[PBEsol] Sc2Ni2Ga (Immm), on the lattice of Sc2Ni2Si (remark: without LO-TO splitting): highest zone-center phonon = 302 cm⁻¹
[PET-OMat-S (machine-learned potential)] tetragonal Pd₈Te (I4/mmm), [001] axis strained uniaxially by +1% (remark: without LO-TO splitting): highest zone-center phonon = 179 cm⁻¹
[r2SCAN] cubic GaLiRb₂F₆ (Fm3̄m) (remark: without LO-TO splitting): highest zone-center phonon = 508 cm⁻¹
[EAM (force field)] orthorhombic AgW₂ (Fmmm) (remark: without LO-TO splitting): highest zone-center phonon = 200 cm⁻¹
[PBEsol] Zr4NiGa (I422) (remark: without LO-TO splitting): highest zone-center phonon = 250 cm⁻¹
[LDA] tetragonal Nb₂CuSb₃ (P4̄m2) (remark: without LO-TO splitting): highest zone-center phonon = 234 cm⁻¹
[r2SCAN] monoclinic Zr₂Cu₄Se₃S₃ (Cm), (001) plane strained biaxially by -1.5% (remark: without LO-TO splitting): highest zone-center phonon = 362 cm⁻¹
[r2SCAN] tetragonal SnBaN₂ (P4/nmm) (remark: without LO-TO splitting): highest zone-center phonon = 645 cm⁻¹
[GFN1-xTB (tight binding)] monoclinic W₂ZrS₅Se (Cm), external pressure of 3 GPa (remark: doubtful: it relaxed to a cell whose proportions differ from the given one's by over 8%; without LO-TO splitting): highest zone-center phonon = 425 cm⁻¹
[r2SCAN] Zn2MoO5 (C2), at 6 GPa (remark: without LO-TO splitting): highest zone-center phonon = 848 cm⁻¹
[HSE06] cubic InCu₄Sc (F4̄3m), [001] axis strained uniaxially by +1.6% (remark: without LO-TO splitting): highest zone-center phonon = 289 cm⁻¹
[PET-MAD-S 1.6 (machine-learned potential)] BaHfV2O8 (P-3m1) (remark: without LO-TO splitting): highest zone-center phonon = 954 cm⁻¹
[r2SCAN+D3(BJ)] MoVS2Se2 (P3m1), at 2 GPa (remark: without LO-TO splitting): highest zone-center phonon = 443 cm⁻¹
[HSE06+D3(BJ)] rhombohedral ThOHCl (R3̄m) (remark: without LO-TO splitting): highest zone-center phonon = 1380 cm⁻¹
[PBEsol] monoclinic TlLa₂O₄F (C2/m) (remark: without LO-TO splitting): highest zone-center phonon = 473 cm⁻¹
[PET-OMat-S (machine-learned potential)] Gd3C (Immm) (remark: without LO-TO splitting): highest zone-center phonon = 325 cm⁻¹
[r2SCAN] zinc-blende ZnO, [110] axis strained uniaxially by -0.8% (remark: without LO-TO splitting): highest zone-center phonon = 396 cm⁻¹; vs observed: unstrained ZnO (P63mc): highest zone-centre phonon = 551.7 cm⁻¹ (single crystal, 10 K, inelastic neutron scattering)
[r2SCAN] trigonal LuBaO₆Br (P312) (remark: without LO-TO splitting): highest zone-center phonon = 633 cm⁻¹
[PET-OMat-S (machine-learned potential)] orthorhombic CdAg₂GeS₂Se₂ (Fmm2) (remark: without LO-TO splitting): highest zone-center phonon = 319 cm⁻¹
[HSE06] tetragonal AgPdLu₂ (P4/mmm), uniaxially strained by +1.5% along [110], zero transverse strain (remark: without LO-TO splitting): highest zone-center phonon = 124 cm⁻¹
[HSE06] Sr2CdSb2 (Cmc21) (remark: without LO-TO splitting): highest zone-center phonon = 152 cm⁻¹
[r2SCAN] tetragonal Au₃CuTa₄Zr₄ (I4mm) (remark: without LO-TO splitting): highest zone-center phonon = 201 cm⁻¹
[r2SCAN] Mg2Sc2Ni (I4/mmm), +2% biaxial strain in the (001) plane, other dimensions held (remark: without LO-TO splitting): highest zone-center phonon = 270 cm⁻¹
[MACE-MPA-0 (machine-learned potential)] tetragonal AgAu₄Ni (P4/mmm), shear strain of +3% between the [100] and [001] directions (remark: without LO-TO splitting): highest zone-center phonon = 180 cm⁻¹